DFT results

Q: What does HISS give for NbW3 (P4/mmm)?
A: The elastic stiffness constant C13 is 193.7 GPa, the elastic stiffness constant C33 is 508.9 GPa, the elastic stiffness constant C44 is 113.8 GPa, the Poisson's ratio (Hill) is 0.310, the longitudinal wave speed cL in a polycrystal is 5.370 km/s and the polycrystalline transverse sound velocity is 2.815 km/s.

Task: estimate the HSE06 hybrid DFT result for KSbS2 (P-3m1, no. 164).
Answer: computed direct gap Eg,dir 1.939 eV, hole conductivity effective mass (directional harmonic mean) 0.917 m_e, Hill-averaged shear modulus GH 23.94 GPa, Young's modulus (Voigt–Reuss–Hill average) 60.70 GPa, elastic stiffness constant C11 80.39 GPa and elastic stiffness constant C12 29.61 GPa
Experiment gives KSbS2 (C2/c) a band gap of 1.67 eV (polycrystal, 300 K, database entry flagged as not calculated).

Task: estimate the r2SCAN meta-GGA result for Ga2Se3 (I41md, no. 109) ((001) in-plane biaxial strain of +2.4%, no out-of-plane cell relaxation).
Answer: mean nearest-neighbour distance 2.398 angstrom, shortest Se nearest-neighbour distance 2.377 angstrom and maximum first-shell Se–neighbour separation r_max 2.494 angstrom

Q: What does PET-OMAD-S (machine-learned potential) give for VYS4 (I41/a, no. 88)?
A: The elastic stiffness constant C11 is 105.8 GPa, the elastic stiffness constant C12 is 62.01 GPa, the elastic stiffness constant C13 is 58.08 GPa, the elastic stiffness constant C33 is 97.11 GPa and the elastic stiffness constant C44 is 16.73 GPa.

Task: estimate the r2SCAN meta-GGA result for Si2CN4 (Aea2, no. 41) (+1.2% strain applied along the [100] axis).
Answer: elastic strain energy 0.852 meV atom⁻¹ and σ_uniaxial (tensile > 0) 1.732 GPa

Task: estimate the SG4 result for MoTaN2 (P321, no. 150).
Answer: computed bandgap energy 0.00 eV

Task: estimate the r2SCAN meta-GGA result for Heusler InCu2Sc (Fm-3m, no. 225).
Answer: density of electronic states g(E) within roughly 0.2 eV on either side of the Fermi level 0.345 states/eV per atom, mean Fermi speed 6.387 10⁵ m/s, ħω_p (directional average) 4.973 eV and ρ × λ (directional average) 13.37 10⁻¹⁶ Ω m²

Q: What does GGA-PBEsol give for BiInO4 (Cmmm, no. 65) ((001) plane strained biaxially by +1.5%)?
A: The lowest Γ-point phonon frequency excluding acoustic modes (imaginary reported as negative) is 73.12 cm^-1.

Q: What does AM05 give for Zn3PdNi2Rh3Al3 (Imm2, no. 44) (remark: doubtful: it includes the strain energy of another functional's geometry)?
A: The energy relative to the composition-weighted average of AlRhPdZn and AlRhNiZn in their F-43m forms is 2.660 meV atom⁻¹.

Q: What does HSE06+BSE give for AuRb2F (R-3m, no. 166)?
A: The binding energy of the lowest Q = 0 exciton is 0.973 eV and the optical gap (lowest bright exciton) is 2.154 eV.

Task: estimate the optB86b-vdW+U result for MnRb2I4 (I4/mmm, no. 139) ((001) plane strained biaxially by -0.75%).
Answer: magnetization M 0.00 μ_B/atom

Task: estimate the MVS result for Au2HgCl2Br2 (C2).
Answer: hole conductivity effective mass (directional harmonic mean) 1.561 m_e

Q: What does PET-MAD-S 1.6 (machine-learned potential) give for LaSrS2F (P4/nmm, no. 129)?
A: The lowest Γ-point phonon frequency excluding acoustic modes (imaginary reported as negative) is 20.37 cm^-1.

Q: What does PBEsol+DMFT give for BaYPd2Ga2 (P-3m1)?
A: The largest lasting magnetic moment of any d shell in the paramagnetic regime is 0.014 Bohr magnetons, the largest equal-time local magnetic moment of any d shell is 0.708 Bohr magnetons and the mass enhancement factor is 1.005.

Q: What does r2SCAN meta-GGA give for Al5Ga3As8 (P3m1, no. 156)?
A: The volumetric mass density is 4.286 g/cm³, the mean nearest-neighbour distance is 2.454 angstrom, the unit-cell edge length a is 4.002 angstrom, the unit cell dimension c is 26.36 angstrom and the mean bond length between the As site and its 4 nearest neighbours is 2.457 angstrom.

Task: estimate the GGA-PBEsol result for SrBa3SbBr5 (Imm2, no. 44).
Answer: longitudinal wave speed cL in a polycrystal 2.941 km/s, polycrystalline transverse sound velocity 1.585 km/s and θD^el 155.5 K